DFT results

triclinic C13H12BrCl2NO5 in P-1, no. 2 by r2SCAN + spin-orbit coupling → r2SCAN gap with the coupling 2.98 eV
monoclinic Ca5MgS6 in C2/m, no. 12 by r2SCAN + spin-orbit coupling → r2SCAN gap with the coupling 2.90 eV
monoclinic C10H9N in P2_1/c, no. 14 by r2SCAN + spin-orbit coupling → r2SCAN gap with the coupling 3.02 eV
monoclinic SnON in C2/m, no. 12 by r2SCAN + spin-orbit coupling → r2SCAN gap with the coupling 2.45 eV
orthorhombic Ba2CaPd3O6 in Fmmm, no. 69 by r2SCAN + spin-orbit coupling → r2SCAN gap with the coupling 1.70 eV
Ba2SiP4-oP56 by r2SCAN + spin-orbit coupling → r2SCAN gap with the coupling 1.38 eV
triclinic FrSbBrF3 in P-1, no. 2 by r2SCAN + spin-orbit coupling → r2SCAN gap with the coupling 4.19 eV
monoclinic C4H12AlLi in P2_1/c, no. 14 by r2SCAN + spin-orbit coupling → r2SCAN gap with the coupling 5.01 eV
monoclinic C12H12Cl2N4O4Pd in Cc, no. 9 by r2SCAN + spin-orbit coupling → r2SCAN gap with the coupling 1.99 eV
triclinic SrGeO3 in P-1, no. 2 by r2SCAN + spin-orbit coupling → r2SCAN gap with the coupling 4.13 eV; vs expt.: SrGeO3 (cubic perovskite, Pm-3m): band gap = 2.7 eV
triclinic C11H9N5O6 in P-1, no. 2 by r2SCAN + spin-orbit coupling → r2SCAN gap with the coupling 1.92 eV
monoclinic KSbO2 in C2/c, no. 15 by r2SCAN + spin-orbit coupling → r2SCAN gap with the coupling 2.29 eV
rhombohedral Cs2ThW3O12 in R-3m, no. 166 by r2SCAN + spin-orbit coupling → r2SCAN gap with the coupling 2.22 eV
BaRe2O8 in P-3m1 by r2SCAN + spin-orbit coupling → r2SCAN gap with the coupling 4.37 eV
monoclinic Ba5SnS6 in C2/m, no. 12 by r2SCAN + spin-orbit coupling → r2SCAN gap with the coupling 2.11 eV
orthorhombic ordered RbI0.8Br0.2 in Immm, no. 71 by r2SCAN + spin-orbit coupling → r2SCAN gap with the coupling 4.21 eV
orthorhombic CaPdP2O7 in Imma, no. 74 by r2SCAN + spin-orbit coupling → r2SCAN gap with the coupling 0.77 eV
trigonal Cs3YTa2O8 in P-3m1, no. 164 by r2SCAN + spin-orbit coupling → r2SCAN gap with the coupling 5.20 eV
triclinic CsCu(SO4)2 in P-1, no. 2 by r2SCAN + spin-orbit coupling → r2SCAN gap with the coupling 1.14 eV
monoclinic ordered K2Cd0.5Zn0.5Ge in C2/m, no. 12 by r2SCAN + spin-orbit coupling → r2SCAN gap with the coupling 0.37 eV
orthorhombic Li2O2 in Cmce, no. 64 by r2SCAN + spin-orbit coupling → r2SCAN gap with the coupling 3.70 eV; vs expt.: Li2O2 (P63/mmc): optical gap = 3.0 eV (powder, 295 K, UV/Vis diffuse reflectance)
La3PdGa5O14 in P321 by r2SCAN + spin-orbit coupling → r2SCAN gap with the coupling 2.23 eV
CaPbF6 in Fm-3m by r2SCAN + spin-orbit coupling → r2SCAN gap with the coupling 4.54 eV
rhombohedral PbTiO3 in R-3c, no. 167 by r2SCAN + spin-orbit coupling → r2SCAN gap with the coupling 1.83 eV